Computed values

At the RPA@PBEsol//rev-vdW-DF2 level, δ-dinickel silicide (remark: not checked against measurements; counts from a ferromagnet, for which the RPA is doubtful) shows a formation energy of -0.46 eV per atom. Experiment gives it a formation enthalpy of -132 kJ/mol, or -0.455 eV/atom (anti-PbCl2 type, low-temperature form, 298 K).
According to rev-vdW-DF2, MnP-type nickel monosilicide (Pnma, #62) has a formation energy of -0.49 eV per atom. Measurements on it find a formation enthalpy of -20.6 kcal/mol (298 K).
At the r2SCAN+rVV10//rev-vdW-DF2 level, tungsten trichloride (WCl3) (R-3, #148) (remark: not checked against measurements; has imaginary modes; open d shells are described poorly without a U) shows a formation energy of -1.04 eV per atom.
At the PBEsol on rescaled r2SCAN geometries level, titanium disilicide (TiSi2) (Cmcm, #63) shows a formation energy of -0.67 eV per atom. When TiSi2 (Fddd) is measured, the formation enthalpy is -42.9 kcal/mol (298 K).
At the rev-vdW-DF2 level, tungsten(V) oxytrichloride (WOCl3) (P4_2/mnm, #136) (remark: not checked against measurements; has imaginary modes) shows a formation energy (from solid W and O₂ gas and Cl₂ gas) of -1.41 eV per atom.
At the r2SCAN+rVV10 on rescaled r2SCAN geometries level, RuTi (Pm-3m) shows a formation energy of -0.85 eV per atom. Measurements on RuTi (Pm-3m) find a formation enthalpy of -154 kJ/mol (calorimetry).
At the RPBE//rev-vdW-DF2 level, MnP-type ruthenium monophosphide (remark: not checked against measurements; has imaginary modes) shows a formation energy (from solid Ru and black phosphorus) of -0.56 eV per atom.
At the RPBE//rev-vdW-DF2 level, tantalum(IV) oxide (TaO2) (I4_1/a, #88) (remark: not checked against measurements) shows a formation energy of -2.39 eV per atom.
According to RPBE on r2SCAN geometries, zirconium boride (ZrB2) (P6/mmm, #191) has a formation energy of -1.00 eV per atom. As measured, it has a formation enthalpy of -323 kJ/mol (298 K).
At the rev-vdW-DF2 level, Mo2C (Pbcn) (remark: not checked against measurements) shows a formation energy of -0.17 eV per atom. In experiments on it, the formation enthalpy is -52.3 kJ/mol (orthorhombic, 298 K).
According to RPBE//rev-vdW-DF2, boron nitride (BN) (P-6m2, #187) (remark: not checked against measurements) has a formation energy (from α-boron and N₂ gas) of -1.11 eV per atom.
At the optB88-vdW//rev-vdW-DF2 level, Hf3P (P42/n) (remark: not checked against measurements) shows a formation energy (from solid Hf and black phosphorus) of -0.78 eV per atom.
According to r2SCAN+rVV10 on rescaled r2SCAN geometries, ditantalum carbide (Ta2C) (P-3m1, #164) has a formation energy of -0.72 eV per atom. In the lab, Ta2C (cph metal sublattice) shows a formation enthalpy of -210 kJ/mol (298 K).
According to rev-vdW-DF2, ε-hafnium(II) hydride (remark: not checked against measurements) has a formation energy of -0.50 eV per atom. In the lab, it shows a formation enthalpy of -132 kJ/mol.
At the r2SCAN+rVV10//rev-vdW-DF2 level, TaBr5 (Pnma) (remark: not checked against measurements) shows a formation energy (from solid Ta and Br₂ gas) of -1.31 eV per atom.
According to RPBE//rev-vdW-DF2, trititanium pentaoxide (Ti3O5) (C2/m, #12) (remark: not checked against measurements) has a formation energy of -2.76 eV per atom. As measured, it has a formation enthalpy of -2459.4 kJ/mol (298 K).